Computed values

Zn2GeSiN4 [P21], +0.5% biaxial strain in the (001) plane
functional: GGA-PBE
volume: 11.3 A^3/atom

GaAlP2 [Cm], at the lattice parameters of InAlP2
functional: GGA-PBEsol
hole conductivity effective mass (directional harmonic mean): 0.226 m_e

Cd2ZnS2Se [Imm2], uniaxial strain ε = -3.6% along [010]
functional: Stillinger-Weber (force field)
energy relative to the unstrained structure: 8.878 meV per atom
uniaxial tensile stress (negative in compression): -3.216 GPa

CdZnS2 [R3m]
functional: GGA-PBE
D_calc: 4.356 g cm⁻³
mean nearest-neighbour distance: 2.409 Å
length of lattice vector a: 4.010 Å
lattice constant c: 19.86 Å
average nearest-neighbor distance at the 4-coordinate S site: 2.468 Å

MgZnO2 [P3m1]
functional: vdW-DF-cx
calculated Eg: 2.28 eV
experimental value: Mg0.5Zn0.5O (alloy): band gap 4.5 eV (film, metastable solid solution)

β-tridymite SiO2, uniaxial strain ε = -3% along [1-100]
functional: non-SCC DFTB (tight binding)
volume: 16.1 A^3/atom
experimental value: unstrained SiO2 (P63/mmc): volume 15.23 Å³/atom (diffraction)

Pb3CrO4F [I4/mcm]
functional: PBE+U
calculated k-mesh bandgap (can be wider than the actual bandgap, values under 0.1 eV given as 0): 1.33 eV

NiCu3As2 [P-4m2]
functional: SCAN
mean density of states in a window of roughly ±0.2 eV centred on EF: 0.378 states/eV per atom

WMo3Se8 [Pmm2], +1.2% shear strain between [100] and [010]
functional: GFN1-xTB (tight binding)
hole conductivity effective mass (directional harmonic mean): 0.969 m_e
energy relative to the unstrained structure: 0.071 meV per atom
shearing stress (τ): 0.097 GPa

HfZr2TiS8 [P-4m2]
functional: GGA-PBEsol
hole conductivity effective mass (directional harmonic mean): 0.273 m_e

NaAuH2O2 [Pm], under 4 GPa
functional: GGA-PBEsol
length of lattice vector a: 3.273 Å
b-axis lattice constant: 3.426 Å
lattice constant c: 5.528 Å
D_calc: 7.001 g cm⁻³
mean nearest-neighbour distance: 1.411 Å
distance from oxygen to the closest atom in its first coordination shell: 0.989 Å

ZnSnO3 [R32]
functional: rigid-ion Morse (force field)
incompressibility: 160 GPa

CaTe [P63/mmc]
functional: vdW-DF-C09
lowest q = 0 optical phonon frequency ν_opt (minus sign if imaginary): 91.74 1/cm

LiHV2O6 [R3]
functional: r²SCAN
remark: doubtful: it includes the strain energy of another functional's geometry
ΔEf: -2.12 eV atom⁻¹

D022 TiAl3 [I4/mmm], -1.6% uniaxial strain along [110]
functional: GGA-PBE
mean density of states in a window of roughly ±0.2 eV centred on EF: 0.425 states/eV per atom
Fermi velocity averaged over the Fermi surface: 4.719 10⁵ m/s
energy relative to the unstrained structure: 3.541 meV per atom
uniaxial tensile stress (negative in compression): -4.387 GPa

WAg [Cmmm], at 7.5 GPa
functional: rVV10
mean density of states in a window of roughly ±0.2 eV centred on EF: 0.683 states/eV per atom
Fermi velocity averaged over the Fermi surface: 5.703 10⁵ m/s